First-principles data

crystal & space group & system & method & remark & calculated optical (excitonic) gap [eV] & measured \\
\hline
chalcopyrite AgGaS2 & I-42d & on the r2SCAN structure & G0W0 and the Wannier-Mott model, for the lowest exciton, which may be dark or indirect & with the binding by the Wannier–Mott model & 2.54 & band gap = 2.64 eV (chalcopyrite) \\
alpha-cuprous azide & - & r2SCAN-optimized structure & r2SCAN with independent particles and G0W0's gap, where absorption reaches 1 per μm & - & 2.83 & band gap = 4.17 eV \\
K₂CuIn₃Se₆ & C2/c, #15 & structure from r2SCAN with the rVV10 vdW correction & G0W0 and the Wannier-Mott model, for the lowest exciton, which may be dark or indirect & with the binding by the Wannier–Mott model & 2.02 & - \\
chalcopyrite silver indium ditelluride & - & structure from r2SCAN with the rVV10 vdW correction & r2SCAN+rVV10 with independent particles and G0W0's gap, where absorption reaches 1 per μm & - & 1.21 & band gap = 0.96 eV (chalcopyrite) \\
chalcopyrite copper indium ditelluride & - & structure from r2SCAN with the rVV10 vdW correction & G0W0 and the Wannier-Mott model, for the lowest exciton, which may be dark or indirect & with the binding by the Wannier–Mott model & 0.97 & band gap = 0.95 eV (chalcopyrite, 298 K) \\
PrLuSe₃ & Cmcm, #63 & structure from r2SCAN with the rVV10 vdW correction & G0W0 and the Wannier-Mott model, for the lowest exciton, which may be dark or indirect & estimated for the indirect exciton, with the direct one at 1.83 eV, and with the binding by the Wannier–Mott model; 4f levels left out & 1.36 & band gap = 1.56 eV (powder, diffuse reflectance) \\
CsCuZrS₃ & Cmcm, #63 & r2SCAN-optimized structure & G0W0 and the Bethe-Salpeter equation, for the lowest exciton, which may be dark or indirect & - & 1.48 & band gap = 1.42 eV (diffuse reflectance) \\
gamma-disilver tungstate & - & r2SCAN-optimized structure & G0W0 and the Bethe-Salpeter equation, for the lowest exciton, which may be dark or indirect & - & 3.38 & band gap = 3.21 eV (powder, diffuse reflectance) \\